Within HSEsol, a (0001)-oriented hexagonal Na3Bi surface (space group P6_3/mmc) (9.6 Å film) is found to have a calculated smallest direct gap of 0.549 eV. When Na3Bi (6-layer polytype, P63/mmc) is measured, the band gap is 0.07 eV (film, 4 layers, 4.5 K, scanning tunnelling spectroscopy).